First-principles data

Calculations on BaCu2Se2 in Pnma (+2.4% biaxial strain in the (001) plane) with r2SCAN meta-GGA yield an average electron effective mass of 0.18 mₑ. With PET-OMat-S (machine-learned potential), we obtain for Co2VSi2 in I4/mmm (on the lattice of Co2ZrSi2) a polycrystalline shear modulus in the Voigt-Reuss-Hill approximation of 49.61 GPa, a Hill-averaged Young's modulus of 130.4 GPa, a C11 of 185.8 GPa, a C12 of 48.03 GPa, a C13 of 91.04 GPa and a C33 of 259.2 GPa. Calculations on LaAlO in P4/nmm, no. 129 with DFT (PBEsol) yield a lattice parameter a of 3.953 Å, a unit cell dimension c of 8.391 Å, a calculated density of 4.606 g/cc and an average nearest-neighbor distance of 2.536 Å. Calculations on C18H18Cl2N2O2 in P-1 (-3% biaxial strain in the (010) plane, other dimensions held) with B3PW91 yield a calculated energy band gap of 4.09 eV. Calculations on HfPt2S6 in C2/m, no. 12 with r2SCAN+D3(BJ) yield a volume of 20.7 Å^3/atom. Calculations on Co7Pt in P-6m2 with PBEsol+DMFT yield a maximum long-time d-shell magnetic moment in the paramagnetic phase of 0.933 Bohr magnetons, an instantaneous d-shell moment (maximum over sites) of 1.679 Bohr magnetons and a quasiparticle mass enhancement of 2.284. Calculations on Y2BiTe in Fd-3m, no. 227 with r2SCAN meta-GGA yield a DOS near EF (about ±0.4 eV) of 0.413 states/eV per atom and a relative energy vs. R-3m ordering of -0.021 meV per atom. Calculations on U2NBiSe2 in P-4m2, no. 115 with SevenNet-0 (machine-learned potential) yield a volume of 22.0 Å^3/atom. With DFT (PBEsol), we obtain for NiAs-type vanadium(II) sulfide in P63/mmc, no. 194 a DOS near EF (about ±0.4 eV) of 0.748 states/eV per atom and a highest phonon frequency at q = 0 for the cell used in the calculation of 427.8 1/cm. With DFT (PBEsol), we obtain for ordered Mg0.75Zn0.25S0.25Te0.75 in R3m, no. 160 a C13 of 28.48 GPa, a C33 of 68.84 GPa, a C44 of 13.34 GPa, a VRH Poisson's ratio of 0.346, a longitudinal wave speed cL in a polycrystal of 4.001 km s⁻¹ and an aggregate shear-wave velocity VS of 1.940 km s⁻¹. Calculations on FeNb2Se6 in C2/m, no. 12 with rVV10 yield a DOS near EF (about ±0.2 eV) of 0.377 states/eV per atom, a degree of spin polarisation around EF of -54.61 % and a highest spin magnetic moment among all atomic sites of 2.290 Bohr magnetons. Calculations on CsLaSi2O6 in P4/mmm with r2SCAN meta-GGA yield an average electron effective mass of 0.27 mₑ. With PET-OMat-S (machine-learned potential), we obtain for FeAu2In2 in P-3m1, no. 164 (remark: without LO-TO splitting) a top zone-centre optical mode of 148 1/cm. With r2SCAN+rVV10, we obtain for TlH2N in P21/m, no. 11 (+0.5% isotropic strain within the (001) plane) a volume of 13.3 Å^3/atom. Calculations on CdZrSi2O7 in C2 (-4.5% uniaxial strain along [100]) with r2SCAN meta-GGA (remark: doubtful) yield a direction-averaged hole mass mh (harmonic mean) of 2.013 mₑ. Calculations on CsBiSSe in R3m, no. 160 with DFT-LDA yield a volume of 30.5 Å^3/atom. With DFT (PBEsol), we obtain for Co3Zn2B2 in Cmmm, no. 65 (using the Co3Al2B2 cell parameters) an average nearest-neighbor distance of 2.095 Å and a ⟨dNN⟩ (Zn site, 14-fold coordination) of 2.623 Å. Calculations on Er2CCl2 in P-3m1, no. 164 with r2SCAN+D3(BJ) yield a highest spin magnetic moment among all atomic sites of 2.805 Bohr magnetons. Calculations on AlNbF8 in Amm2 with evGW0@r2SCAN yield an onset energy of strong light absorption (abs. coeff. 10/μm) of 10.94 eV, a spectral reflectance at 589 nm of 2.760 %, a 589 nm refractive index of 1.399, an optical extinction coefficient at a wavelength of 589 nm of 0.000, a 193 nm refractive index of 1.449 and an optical extinction coefficient at a wavelength of 193 nm of 0.000. Calculations on MoTlOCl4 in C2, no. 5 with r2SCAN50 yield a calculated energy band gap of 4.55 eV. With r2SCAN-L, we obtain for Ag2Cu3CoSn2 in Pm, no. 6 (remark: doubtful: it includes the strain energy of another functional's geometry) a heat of formation of 0.16 eV atom⁻¹. Calculations on C5H10N2O7P2 in P-1, no. 2 (under an applied pressure of 6 GPa) with HSE06+D3 yield a calculated energy band gap of 6.21 eV. Calculations on CdScAu in P-62m, no. 189 (using the MgScAu cell parameters) with r2SCAN meta-GGA yield an average nearest-neighbor distance of 2.806 Å and a ⟨dNN⟩ (Cd site, 12-fold coordination) of 3.071 Å. Calculations on TiNbSn2As2 in P4mm, no. 99 (+1.5% isotropic strain within the (001) plane) with PBEsol+DMFT yield a maximum long-time d-shell magnetic moment in the paramagnetic phase of 0.111 Bohr magnetons, an instantaneous d-shell moment (maximum over sites) of 1.750 Bohr magnetons and a quasiparticle mass enhancement of 1.111. Calculations on MgSc2Se2Te2 in C2, no. 5 with DFT (PBEsol) (remark: without LO-TO splitting) yield a top zone-centre optical mode of 284 1/cm. With HSE06 hybrid DFT, we obtain for V3Cr3Ge2 in R32 a DOS near EF (about ±0.2 eV) of 0.360 states/eV per atom. With DFT (PBEsol), we obtain for barium nickel trioxide (BaNiO3) in P63mc, no. 186 a volume of 12.9 Å^3/atom. In the lab, it shows a volume of 13.20 Å³/atom (diffraction). Calculations on C2H6Br5SeTa in Cmc21, no. 36 (under an applied pressure of 4 GPa) with HSE06+D3(BJ) yield a volume of 16.0 Å^3/atom. Calculations on V2S3Se in P3m1 (on the lattice of Cr2S3Se) with HSE06+D3(BJ) yield a highest spin magnetic moment among all atomic sites of 1.088 Bohr magnetons. Calculations on MnRh3Ga2 in P-3m1, no. 164 (spin-parallel state) with rev-vdW-DF2 yield a net magnetization of 0.73 Bohr magnetons per atom. Calculations on Ca7Bi3O2 in I4/mmm, no. 139 (+2.4% isotropic strain within the (001) plane) with r2SCAN+D3(BJ) (remark: doubtful) yield a total energy per atom referenced to zero strain of 6.247 meV per atom. Calculations on barium metastannate (BaSnO3) in P4/mmm, no. 123 (using the BaTiO3 cell parameters) with WC yield a calculated minimum direct band gap of 2.323 eV. Experiment gives unstrained BaSnO3 (cubic perovskite, Pm-3m) a smallest direct gap of 3.1 eV (single crystal, optical transmission).